compound & symmetry & method & result & observed \\
\hline
B1 YTe & - & r²SCAN+rVV10 & bulk modulus B0 69 GPa & bulk modulus = 67 GPa (powder, high-pressure energy-dispersive XRD) \\
rock-salt SnTe & - & HSEsol & formation enthalpy -0.28 eV/atom & formation enthalpy = -60.6 kJ/mol (give or take 0.043, at 298 K, by mass spectrometry of the vapour) \\
UCrC2 & Pnma & r²SCAN & magnetic moment 0.00 μB per atom & - \\
Mn16O48AtCl15 & Pm, monoclinic & HSE06+D3 & calculated VBM–CBM gap 1.74 eV & - \\
Pt3AgSn4 & P63/mmc & r²SCAN & magnetic moment 0.00 μB per atom & - \\
BaSrMn2O6 & P31m & r²SCAN & formation enthalpy -2.60 eV/atom & - \\
BaPaW2N6 & P4/mmm, tetragonal & r²SCAN & magnetic moment 0.00 μB per atom & - \\
Gd16VSi7O40 & P1 & r²SCAN & ρ_calc 6.76 g/cm3; energy relative to competing phases 9 meV per atom; cohesive energy (E_coh) 6.90 eV/atom & - \\